DFT results

[r²SCAN-L] MoGa (Pnma): average volume per atom = 15.3 Å³ per atom
[PET-OMat-S (machine-learned potential)] Ba2OsP2 (I4/mmm): average volume per atom = 31.9 Å³ per atom
[PET-OMat-S (machine-learned potential)] InMnPSr (P4/nmm, tetragonal): average volume per atom = 23.3 Å³ per atom
[DFT (r2SCAN)] Bi₂Ni₂P₂Pd₂Zr₃ (Pm, monoclinic): average volume per atom = 18.4 Å³ per atom
[hybrid DFT (HSE06)] CaK₂O₇Ta₂ (I4/mmm, tetragonal): average volume per atom = 14.2 Å³ per atom
[DFT-LDA] Hf₆MoSi (Pm3̄, cubic): average volume per atom = 18.6 Å³ per atom
[hybrid DFT (HSE06)] normal spinel magnesium aluminate, -1.5% [111] uniaxial strain: average volume per atom = 9.3 Å³ per atom; vs experiment: unstrained MgAl2O4 (Fd-3m): volume = 9.42 Å³/atom (diffraction)
[PET-OMat-S (machine-learned potential)] CuMnPt₁₂Ta₂ (I4/mmm, tetragonal), under biaxial strain of -0.5% in the (001) plane: average volume per atom = 15.4 Å³ per atom
[DFT (r2SCAN)] ordered Cd₀.₆Zn₀.₄Se₀.₈Te₀.₂ (Imm2, orthorhombic): average volume per atom = 27.3 Å³ per atom
[SevenNet-0 (machine-learned potential)] Sr2TiSnO6 (Fm-3m): average volume per atom = 13.1 Å³ per atom
[MACE-MPA-0 (machine-learned potential)] K2NiF4-type La₂NiO₄, under biaxial strain of +1% in the (001) plane: average volume per atom = 13.7 Å³ per atom; vs experiment: unstrained La2NiO4 (I4/mmm): volume = 13.52 Å³/atom (diffraction)
[B3LYP] IO₆PbSc (P312, trigonal): average volume per atom = 15.1 Å³ per atom
[r²SCAN+D3(BJ)] Re₃S₆Se₄W₂ (Cm, monoclinic): average volume per atom = 18.9 Å³ per atom
[DFT (r2SCAN)] Ni₄PdPtRu₂ (Pmm2, orthorhombic), under biaxial strain of -1% in the (010) plane: average volume per atom = 12.4 Å³ per atom
[PET-OMat-S (machine-learned potential)] L12 Fe3Ga (Pm-3m), -2.25% uniaxial strain along [111]: average volume per atom = 12.0 Å³ per atom; vs experiment: unstrained Fe3Ga (Pm-3m): volume = 12.67 Å³/atom (diffraction)
[MACE-MPA-0 (machine-learned potential)] AgCu₂Sc₂ (I4/mmm, tetragonal): average volume per atom = 17.4 Å³ per atom